Compound & Space group & System & experiment & Functional & Remark & Result \\
\hline
ScRh3 & Pm-3m & (110) surface & - & r2SCAN+rVV10 & - & work function 4.30 eV \\
monoclinic CdC₄HO₄N₃·2H₂O & P2₁/c, No. 14 & - & volume 10.47 Å³/atom (298 K, diffraction) & r2SCAN+rVV10 & - & volume 9.9 Å³ per atom \\
RbFeTi3O8 & Cm & (20-1) surface & - & r2SCAN+U & - & adsorption energy of H on an anion -0.11 eV \\
rhombohedral Sr₂F₅ & R3̄m, No. 166 & (112̄0) slab & - & r2SCAN+rVV10 & may be polar & surface energy 0.62 J/m² \\
orthorhombic Fe₃Ir₅ & Cmmm, No. 65 & (221) slab & - & RPBE & - & adsorption energy of H by RPBE -0.43 eV; adsorption energy of O by RPBE 0.11 eV; adsorption energy of H less that of O by RPBE -0.54 eV \\
cubic V₂SiO₇ & Pa3̄, No. 205 & Cᵢ & - & r²SCAN & with the framework broken & binding energy of one added C atom -3.10 eV \\
triclinic Ag₉Si₂O₈(NO₃) & P1, No. 1 & - & - & TASK & - & calculated excess of the least direct gap over the band gap in TASK 0.11 eV \\
monoclinic TiSi₂O₆ & C2/c, No. 15 & Al_Ti & - & r2SCAN, against HSE06's band edges & - & defect's donor level, below the conduction-band bottom 4.78 eV \\